First-principles data

PBE gives rhombohedral NiPt(BO$_{3}$)$_{2}$ in R$\bar{3}$ a net spin moment of 0.00 Bohr magnetons per atom.
r2SCAN+rVV10 predicts that tetragonal ZrReTe in P4/nmm has a net spin moment of 0.00 Bohr magnetons per atom.
r2SCAN+rVV10 predicts that monoclinic RaBaTiTcO$_{6}$ in Cm has a net spin moment of 0.00 Bohr magnetons per atom.
r²SCAN gives cubic LaH$_{2}$ a net spin moment of 0.00 Bohr magnetons per atom.
PBE gives orthorhombic CsCrON in Imma a net spin moment of 0.00 Bohr magnetons per atom.
r2SCAN+rVV10 gives CsAu(OH)4 in Amm2 a net spin moment of 0.00 Bohr magnetons per atom.
r²SCAN predicts that hexagonal VCrRh$_{6}$ in P$\bar{6}$m2 has a net spin moment of 0.00 Bohr magnetons per atom.
PBE predicts that hexagonal SmRu$_{3}$B$_{2}$ in P6/mmm (remark: 4f moments left out) has a net spin moment of 0.00 Bohr magnetons per atom.
r²SCAN gives tetragonal KMgPO$_{4}$ in I$\bar{4}$ a net spin moment of 0.00 Bohr magnetons per atom.
r²SCAN gives hexagonal CsCa(OH)$_{3}$ in P6$_{3}$/m a net spin moment of 0.00 Bohr magnetons per atom.
r²SCAN gives BaGeO2 in C2/c a net spin moment of 0.00 Bohr magnetons per atom.
PBE gives hexagonal NbPt$_{3}$ in P6$_{3}$/mmc a net spin moment of 0.00 Bohr magnetons per atom.
r2SCAN+rVV10 gives KMg2AlSe4 in I-42m a net spin moment of 0.00 Bohr magnetons per atom.
PBE predicts that rhombohedral Gd$_{2}$Mg$_{3}$Au$_{5}$ in R$\bar{3}$m has a net spin moment of 0.00 Bohr magnetons per atom.
PBE gives monoclinic LaTiTaO$_{6}$ in C2/c a net spin moment of 0.00 Bohr magnetons per atom.
r²SCAN predicts that orthorhombic Na$_{5}$AgPdF$_{8}$ in Immm has a net spin moment of 0.00 Bohr magnetons per atom.
r²SCAN predicts that cubic YNi$_{4}$Pb in F$\bar{4}$3m has a net spin moment of 0.00 Bohr magnetons per atom.
r2SCAN+rVV10 gives cubic IrPSe in P2$_{1}$3 a net spin moment of 0.00 Bohr magnetons per atom.
r²SCAN predicts that Ti3Rh in Pm-3n (remark: the magnetic order is undecided) has a net spin moment of 0.10 Bohr magnetons per atom.
HSE06 predicts that RbTaO3 in Pm-3m has a net spin moment of 0.00 Bohr magnetons per atom.
r²SCAN gives hexagonal Eu$_{4}$Be$_{3}$Si$_{5}$ in P$\bar{6}$m2 a net spin moment of 2.39 Bohr magnetons per atom.
PBE predicts that triclinic Lu$_{2}$Sc$_{2}$Hf$_{3}$O$_{12}$ in P$\bar{1}$ has a net spin moment of 0.00 Bohr magnetons per atom.
r2SCAN+rVV10 gives monoclinic Rb$_{2}$MgHfO$_{4}$ in P2/m a net spin moment of 0.00 Bohr magnetons per atom.
r²SCAN gives monoclinic NaIrTe$_{4}$ in P2$_{1}$/c a net spin moment of 0.00 Bohr magnetons per atom.
PBE gives tetragonal SiO$_{2}$ in I$\bar{4}$2d a net spin moment of 0.00 Bohr magnetons per atom.
PBE predicts that tetragonal CeCr$_{2}$Si$_{2}$C in P4/mmm has a net spin moment of 0.00 Bohr magnetons per atom.
r²SCAN gives orthorhombic Mn$_{2}$CoIn in Imm2 a net spin moment of 0.00 Bohr magnetons per atom. In the lab, Mn2CoIn (F-43m) shows a saturation moment per atom of 0.475 μB (polycrystal, 5 K, SQUID).
r2SCAN+rVV10 predicts that monoclinic Si$_{4}$As$_{2}$O$_{11}$ in Cm has a net spin moment of 0.00 Bohr magnetons per atom.
PBE predicts that Cr2Co4GeTe in P4/mmm has a net spin moment of 1.25 Bohr magnetons per atom.
r2SCAN+rVV10 gives hexagonal Li$_{5}$PS in P6$_{3}$/mmc a net spin moment of 0.00 Bohr magnetons per atom.
HSE06 predicts that hexagonal LiSrBi in P$\bar{6}$2m has a net spin moment of 0.00 Bohr magnetons per atom.
r²SCAN gives cubic Gd$_{3}$Bi in Pm$\bar{3}$m a net spin moment of 6.20 Bohr magnetons per atom.